DFT results

| formula | space group | case | functional | volume [Å³ per atom] | measured |
|---|---|---|---|---|---|
| tetragonal AgBrCl2 | P42/m | no spin | DFT-PBE | 50.3 | - |
| Na2Cu2IrO6 | C2/m | - | DFT-r2SCAN | 11.8 | - |
| tetragonal Mo3P | I-42m | - | DFT-PBE | 14.6 | volume 14.46 Å³/atom (173 K, diffraction) |
| monoclinic InAlTe3 | Cc | - | r2SCAN+rVV10 | 33.9 | - |
| triclinic CsTlSn2Te6 | P1 | - | DFT-r2SCAN | 44.6 | - |
| tetragonal CsAgCl2 | I4/mcm | - | r2SCAN+rVV10 | 32.0 | CsAgCl2 (Cmcm): volume 29.84 Å³/atom (diffraction) |
| CaO2 | P63/mmc | - | optB86b-vdW | 13.8 | - |
| BaCu2Se2 | I4/mmm | no spin | DFT-r2SCAN | 21.5 | BaCu2Se2 (I4/mmm): volume 21.52 Å³/atom (diffraction) |
| tetragonal MgAl2Te4 | I-4 | - | r2SCAN+rVV10 | 32.2 | - |
| tetragonal KNiO2 | I-42d | - | DFT-r2SCAN | 14.7 | - |
| orthorhombic AgHgSbS3 | Cmc21 | - | DFT-r2SCAN | 24.9 | - |
| monoclinic YHfTaO6 | Cc | - | DFT-r2SCAN | 12.3 | - |
| LiRhSiO4 | Imma | - | DFT-r2SCAN | 9.7 | - |
| monoclinic Na2WTcO6 | P21/m | - | DFT-r2SCAN | 11.2 | - |
| hexagonal Ti5Sb3 | P63/mcm | - | DFT-PBE | 19.1 | Ti5Sb3 (Pnma): volume 19.00 Å³/atom (diffraction) |
| monoclinic Cu2IO6 | C2/c | - | r2SCAN+rVV10 | 10.8 | - |
| hexagonal Pt2SnSi2 | P63/mmc | - | DFT-r2SCAN | 17.6 | - |
| tetragonal K2Ti2O5 | P4/nmm | - | DFT-r2SCAN | 15.4 | - |
| CsCl-type LaHg | Pm-3m | - | DFT-PBEsol | 28.3 | volume 28.25 Å³/atom (diffraction) |
| rhombohedral VO | R-3 | - | DFT-r2SCAN | 10.3 | VO (Fm-3m): volume 8.74 Å³/atom (diffraction) |
| triclinic Cu5O2(AsO4)2 | P-1 | - | DFT-r2SCAN | 11.5 | - |
| monoclinic Sc4Be3Ge4 | C2/m | - | DFT-r2SCAN | 16.0 | - |
| orthorhombic LaOS | Cmce | - | DFT-r2SCAN | 19.6 | volume 19.43 Å³/atom (diffraction) |
| Ba2PH | R-3m | - | r2SCAN+rVV10 | 30.1 | - |